Benchmark for Cs3VS4 (Pnma)

### Volume
| source | value | notes |
|---|---|---|
| measured | 33.38 Å³/atom | 153 K, diffraction |
| r2SCAN meta-GGA | 34.83 Å³/atom | calculated |
| r2SCAN+rVV10 | 33.53 Å³/atom | calculated |